Simulation summary

Q: What does HISS give for Ga$_{4}$Ag$_{4}$Sc$_{3}$Zr (space group C2/m, monoclinic)?
A: The computed electronic band gap is 0.00 eV.

Task: estimate the TASK result for CaLi$_{2}$Na$_{2}$P$_{2}$ (space group R$\bar{3}$m, rhombohedral) (-2.4% uniaxial strain along [1-100], other dimensions held).
Answer: computed electronic band gap 2.31 eV

Task: estimate the revPBE0 result for MnRe3Ga4Si4 (space group I4mm) (+3% uniaxial strain along [110]).
Answer: computed electronic band gap 1.51 eV

Task: estimate the TPSS result for AuPdPtLa (space group Pmmm, orthorhombic).
Answer: computed electronic band gap 0.00 eV

Task: estimate the SCAN0 result for InCdAlO$_{4}$ (space group R3m, rhombohedral).
Answer: computed electronic band gap 3.56 eV

Task: estimate the r2SCAN meta-GGA result for ScTaB4 (space group Immm).
Answer: computed electronic band gap 0.00 eV

Task: estimate the HSE06 hybrid DFT result for L12 Ni3Ge (space group Pm-3m) (-4.5% biaxial strain in the (111) plane).
Answer: computed electronic band gap 0.00 eV

Task: estimate the WC result for Cu$_{3}$ZrS$_{4}$ (space group P$\bar{4}$3m, cubic).
Answer: computed electronic band gap 0.00 eV

Q: What does HSE06 hybrid DFT give for ZnCd$_{2}$Se$_{3}$ (space group P3m1, trigonal) (on the lattice of Cd2ZnS3)?
A: The computed electronic band gap is 1.95 eV.
In experiments on unstrained ZnCd2Se3 (alloy, P63mc), the band gap is 1.99 eV (295 K, photoluminescence).

Q: What does GFN1-xTB (tight binding) give for Ge$_{2}$SiC (space group P$\bar{4}$m2, tetragonal) (+0.75% uniaxial strain along [110])?
A: The computed electronic band gap is 0.00 eV.

Q: What does DD-r²SCANH+SOC give for GaCaH$_{5}$ (space group P2$_{1}$, monoclinic) (+1% biaxial strain in the (001) plane)?
A: The computed electronic band gap is 4.32 eV.

Task: estimate the HSE06 hybrid DFT result for Mg3Rh2Cu (space group Cmmm).
Answer: computed electronic band gap 0.00 eV

Task: estimate the QSGW result for germylsodium (space group R3m, rhombohedral).
Answer: computed electronic band gap 4.58 eV

Task: estimate the r2SCAN meta-GGA result for TlNa$_{2}$CsCl$_{4}$ (space group P2/m, monoclinic).
Answer: computed electronic band gap 3.97 eV

Q: What does r2SCAN meta-GGA give for HfWTiN3 (space group P-3m1)?
A: The computed electronic band gap is 0.00 eV.

Task: estimate the DFT (PBEsol) result for copper gallium sulfide (space group I$\bar{4}$2d, tetragonal) (on the lattice of CuInS2).
Answer: computed electronic band gap 0.22 eV
Measurements on unstrained CuGaS2 (chalcopyrite, I-42d) find a band gap of 2.5 eV.

Task: estimate the WC result for MgHgO2 (space group R-3m).
Answer: computed electronic band gap 1.92 eV

Task: estimate the WC result for strontium aluminosilicate (space group P$\bar{3}$, trigonal).
Answer: computed electronic band gap 5.00 eV

Q: What does SCAN give for TaPt2SSe5 (space group P3m1) (+1.6% biaxial strain in the (0001) plane, other dimensions held)?
A: The computed electronic band gap is 0.00 eV.

Q: What does r2SCAN meta-GGA give for BeMgCd$_{4}$S$_{2}$Se$_{4}$ (space group Cm, monoclinic)?
A: The computed electronic band gap is 1.51 eV.

Q: What does HSE12s give for ordered CsGaBr$_{0.5}$Cl$_{2.5}$ (space group P1, triclinic)?
A: The computed electronic band gap is 4.87 eV.

Task: estimate the r²SCAN+rVV10 result for ordered Si$_{0.75}$Ge$_{0.25}$ (space group Fm$\bar{3}$m, cubic) (on the lattice of Ga3Ge).
Answer: computed electronic band gap 0.00 eV

Q: What does r2SCAN meta-GGA give for niobium diselenide (space group P6$_{3}$/mmc, hexagonal) (on the lattice of CuSe2)?
A: The computed electronic band gap is 0.00 eV.
Measurements on unstrained NbSe2 (P63/mmc) find a band gap of 0 eV (a metal, no gap).

Q: What does HSE06 hybrid DFT give for CuAsS (space group Pmn2$_{1}$, orthorhombic) (on the lattice of NiAsS)?
A: The computed electronic band gap is 0.00 eV.

Q: What does PBEsol+DMFT give for Hf4PdHg (space group P4/mmm)?
A: The computed electronic band gap is 0.00 eV.

Q: What does HSE06 hybrid DFT give for VPd5Zn (space group P4/mmm)?
A: The computed electronic band gap is 0.00 eV.

Q: What does r²SCANh give for wurtzite zinc selenide (space group P6$_{3}$mc, hexagonal) (+3.6% shear strain between [11-20] and [1-100])?
A: The computed electronic band gap is 2.44 eV.
Experimentally, unstrained ZnSe (wurtzite, P63mc) has a band gap of 2.8 eV (0 K, direct).

Q: What does HSE06 hybrid DFT give for γ′-AlPt$_{3}$ (-1.6% biaxial strain in the (110) plane)?
A: The computed electronic band gap is 0.00 eV.

Q: What does DFT-LDA give for Au2AgIn2Sn (space group P-4m2) (-2.25% biaxial strain in the (001) plane)?
A: The computed electronic band gap is 0.00 eV.

Q: What does BEEF-vdW give for NiVZrHf (space group P4mm, tetragonal)?
A: The computed electronic band gap is 0.00 eV.

Task: estimate the optB88-vdW result for ordered Si$_{0.5}$Ge$_{0.25}$Sn$_{0.25}$ (space group P3m1, trigonal).
Answer: computed electronic band gap 0.00 eV

Task: estimate the CAM-B3LYP result for CdPb$_{4}$STe$_{4}$ (space group R$\bar{3}$m, rhombohedral) (at 6 GPa).
Answer: computed electronic band gap 2.72 eV